Computed values

Ba2ZnCuP2 [P-6m2] by DFT (LDA) -> density of states within about 0.2 eV of the Fermi energy 0.528 states/eV per atom, largest single-site spin moment (m$_{max}$) 0.000 Bohr magnetons
Lu2ScInO [P4/mmm] by DFT-PBEsol -> K$_{0}$ 100 GPa
SrCa$_{2}$Zr$_{3}$N$_{6}$ [#12] by DFT-r2SCAN -> atomic volume 13.7 Å³ per atom
CuAgHgGeS$_{3}$Te [#1] by r²SCAN-L -> atomic volume 23.8 Å³ per atom
VMoN$_{2}$ [#58], on the lattice of NbMoN2 by DFT-PBEsol -> density of states within about 0.2 eV of the Fermi energy 0.558 states/eV per atom
CdCu$_{2}$SiSe$_{4}$ [#121] by DFT-HSE06 -> calculated minimum direct band gap 1.535 eV, hole effective mass (harmonic mean over directions) 0.374 m_0
CsRb$_{3}$AuI$_{2}$Cl [#6] by DFT-r2SCAN -> enthalpy of formation -1.54 eV atom⁻¹
Nb$_{4}$SiCN$_{2}$ [#25] by DFT-PBEsol -> enthalpy of formation -0.52 eV atom⁻¹
TaTi$_{3}$Mo$_{4}$ [#47] by DFT-r2SCAN (remark: doubtful) -> e-ph coupling constant 1.901, electronic mean free path ℓ at 300 K 1.527 nm
SrIrGe$_{2}$ [#166], +1.5% biaxial strain in the (0001) plane by DFT-PBEsol -> cell length a 4.235 Å, unit cell dimension c 16.20 Å, calculated density 8.418 g/cm³, ⟨d$_{NN}$⟩ 2.700 Å, shortest Sr nearest-neighbour distance 3.125 Å, distance from Sr to its farthest first-shell neighbor 3.125 Å
FePt$_{4}$Ni$_{4}$ [#139] by MACE-MPA-0 (machine-learned potential) -> elastic constant C$_{44}$ 123.7 GPa, isotropic Poisson ratio (VRH) 0.325, longitudinal sound velocity v$_{l}$ (polycrystalline) 4.821 km s⁻¹, transverse wave speed c$_{T}$ in a polycrystalline solid 2.453 km s⁻¹, Debye temperature from elastic wave velocities 345.3 K
Cs$_{2}$MoOBr$_{5}$ [#107], -3% biaxial strain in the (001) plane by DFT-HSE06 -> largest single-site spin moment (m$_{max}$) 0.478 Bohr magnetons, elastic strain energy 2.936 meV per atom, mean in-plane stress σ$_{∥}$ (positive = tensile) -0.467 GPa
LaNi$_{2}$B$_{2}$C [#139], on the lattice of LaIr2B2C by vdW-DF -> density of states within about 0.2 eV of the Fermi energy 0.480 states/eV per atom
ScGaO3 [Pcca] by mTASK -> calculated band-gap energy 5.74 eV
CuS [#186], +2.4% biaxial strain in the (0001) plane by DFT-HSE06 -> atomic volume 17.7 Å³ per atom [experiment: unstrained CuS (P63/mmc): volume 16.82 Å³/atom (55 K, diffraction)]
KYSeTe [R3m] by DFT-HSE06 (remark: doubtful: it includes the strain energy of another functional's geometry) -> enthalpy of formation -1.80 eV atom⁻¹